DFT results

BEEF-vdW run on ZrSiO4 (I41/amd), point defect Ag_{Zr}, 1 in 6 (remark: doubtful: the moment doesn't fit the electron count, so bands are partly filled on this k-mesh) finished: computed widest gap near the Fermi level = 3.711 eV, computed gap between filled and empty levels = 0.000 eV; vs lab value: undoped ZrSiO4 (I41/amd): band gap 7.1 eV (estimate from synchrotron-excited luminescence spectra)